DFT results

[DFT-PBE] MoCo2Si6 (space group P-3m1), at 5 GPa: lattice constant a = 3.637 Å, lattice constant c = 10.66 Å, density = 5.198 g/cm³, mean distance to the nearest neighbour = 2.297 Å, mean distance from the Mo site to its 8 nearest neighbours = 2.622 Å
[DFT-r2SCAN] Ta2O5 (space group Pmm2), +1% uniaxial strain along [001]: lattice constant a = 3.833 Å, lattice constant b = 7.294 Å, lattice constant c = 6.260 Å, density = 8.386 g/cm³, mean distance to the nearest neighbour = 1.936 Å, shortest distance from Ta to its first shell of neighbours = 1.922 Å [measured: unstrained Ta2O5 (phase not stated): density 8.2 g/cm³ (given as specific gravity)]
[DFT-PBE] ZnCdBi4O12 (space group No. 6), -1.6% biaxial strain in the (100) plane: lattice constant a = 5.598 Å, lattice constant b = 7.936 Å, lattice constant c = 5.758 Å, density = 7.827 g/cm³, mean distance to the nearest neighbour = 2.127 Å, shortest distance from Zn to its first shell of neighbours = 2.109 Å
[DFT-PBE] YNbO4 (space group P21): lattice constant a = 5.243 Å, lattice constant b = 5.221 Å, lattice constant c = 5.428 Å, density = 5.552 g/cm³, mean distance to the nearest neighbour = 2.018 Å, β of the conventional cell = 98.31 ° [measured: YNbO4 (β-fergusonite, C2/c): density 5.57 g/cm³ (calculated from cell)]
[DFT (LDA)] TiTe2, sheet: lattice constant a = 3.626 Å, mean distance to the nearest neighbour = 2.720 Å, height between the outermost atoms = 3.474 Å
[DFT-PBE] Pb6S5Se (space group P-3m1), -2.4% biaxial strain in the (0001) plane: lattice constant a = 4.167 Å, lattice constant c = 21.42 Å, density = 7.643 g/cm³, mean distance to the nearest neighbour = 2.989 Å, shortest distance from S to its first shell of neighbours = 2.980 Å, longest distance from S to its first shell of neighbours = 2.984 Å
[DFT-PBEsol] HfZrO4 (HZO) (space group No. 65): lattice constant a = 6.821 Å, lattice constant b = 6.834 Å, lattice constant c = 3.219 Å, density = 7.386 g/cm³, mean distance to the nearest neighbour = 2.079 Å
[r²SCAN+D3(BJ)] RuBr3 (ruthenium(III) bromide) (space group No. 193), +1.2% biaxial strain in the (0001) plane: lattice constant a = 6.532 Å, lattice constant c = 5.798 Å, density = 5.282 g/cm³, mean distance to the nearest neighbour = 2.498 Å, shortest distance from Ru to its first shell of neighbours = 2.498 Å, longest distance from Ru to its first shell of neighbours = 2.498 Å [measured: unstrained RuBr3 (P63/mcm): a = 6.487, c = 5.859 Å (293 K, diffraction); unstrained RuBr3 (hexagonal, P63/mcm): density 5.3 g/cm³]